| Compound | Symmetry | System | Theory | Remark | Result | experiment |
|---|---|---|---|---|---|---|
| AgPt3 | Cmmm | -1.5% uniaxial strain along [001], other dimensions held | PBEsol | doubtful | average Fermi velocity 4.709 10⁵ m/s | - |
| Co2Ni3Pd2Pt | Pmm2 | - | PBEsol | - | atomic volume 12.2 Å^3/atom | - |
| Al5As2NP2 | R3m | - | PBE | - | formation energy per atom -0.49 eV atom⁻¹ | - |
| ordered In0.5Ga0.5N | R-3m | - | PBEsol | without LO-TO splitting | maximum zone-center phonon frequency (no LO-TO splitting) 562 cm⁻¹ | - |
| ordered AlP0.25As0.75 | Pmm2 | - | MACE-MPA-0+D3(BJ) (machine-learned potential) | - | θD from the mean sound velocity 389.5 K | - |
| NbSeTe | P-6m2 | +2.25% shear strain between [11-20] and [0001] | LDA | - | N(E) within ~0.2 eV of EF 1.063 states/eV per atom | - |
| Cd3HgSe2Te2 | Pmm2 | - | PBE+D3 | - | Hill shear modulus 11.93 GPa; isotropic Young's modulus in the Voigt–Reuss–Hill (VRH) scheme 32.89 GPa; Poisson's ratio (Hill) 0.378; polycrystalline longitudinal elastic wave velocity vl 3.157 km s⁻¹; transverse sound velocity vt of the polycrystalline aggregate 1.398 km s⁻¹ | - |
| GeO6PbSi | P2 | - | r2SCAN | - | formation energy per atom -1.74 eV atom⁻¹ | - |
| AgBaFTe | P4/nmm | - | LDA | - | static relative permittivity 13.5 | - |
| ordered Cd0.75Hg0.25S | Cm | - | HSE06 | - | calculated minimum direct energy gap 1.455 eV | - |
| ordered In0.2Al0.8N | R-3m | - | AM05 | - | average electron effective mass 0.49 m0 | - |
| Al2CoTi | Pmn21 | - | PBEsol | - | calculated band-gap energy 0.00 eV | - |
| stibnite-type bismuth sulfide | - | - | r2SCAN+D3(BJ) | - | atomic volume 25.0 Å^3/atom | volume = 25.35 Å³/atom (diffraction) |
| ordered Mg0.75Cd0.25 | Pm-3m | +2.4% uniaxial strain along [001], other dimensions held | CHGNet 0.3.0 (machine-learned potential) | - | strain energy 1.474 meV/atom; stress along the uniaxial loading direction (positive for tension) 0.910 GPa | - |
| TiW | Pm-3m | +1% biaxial strain in the (001) plane, other dimensions held | PBEsol | - | average nearest-neighbour interatomic distance 2.738 Å; shortest center-to-vertex distance in the W coordination polyhedron 2.738 Å; maximum distance from W to its first-shell neighbors 2.738 Å | - |
| Ga4C | P-43m | - | PBEsol+D3(BJ) | - | atomic volume 15.4 Å^3/atom | - |
| ZrTi2 | P6/mmm | +1% biaxial strain in the (0001) plane | SevenNet-0 (machine-learned potential) | without LO-TO splitting | maximum zone-center phonon frequency (no LO-TO splitting) 133 cm⁻¹ | - |
| Li2NbO6Ta | R-3 | - | r2SCAN | - | calculated band-gap energy 3.20 eV | - |
| GaInPSb | P3m1 | +3% shear strain between [1-100] and [11-20] | PBEsol | - | N(E) within ~0.2 eV of EF 0.179 states/eV per atom; average Fermi velocity 3.500 10⁵ m/s; strain energy 1.310 meV/atom; shear stress component 0.541 GPa | - |
| Fe2P-type barium chloride | - | -1% uniaxial strain along [11-20] | SevenNet-l3i5+D3(BJ) (machine-learned potential) | - | atomic volume 29.2 Å^3/atom | unstrained BaCl2 (Fm-3m): volume = 32.95 Å³/atom (diffraction) |
| germanium monosulfide | - | 2D slab, +0.75% uniaxial strain along a shortest lattice vector | revPBE+SOC | - | electron affinity χ 3.23 eV | - |
| ordered Mg0.5Cd0.5Te | R3m | - | PBE+D3(BJ) | - | average electron effective mass 0.15 m0 | - |
| sodium antimonite | P4mm | -2% biaxial strain in the (110) plane | PBEsol | doubtful | cell parameter a 3.873 Å; c 3.835 Å; ρ_calc 5.105 g/cm^3; strain along the (110) plane normal 0.507 % | - |
| KLiNbO6Ta | R3 | - | MACE-MPA-0 (machine-learned potential) | without LO-TO splitting | maximum zone-center phonon frequency (no LO-TO splitting) 886 cm⁻¹ | - |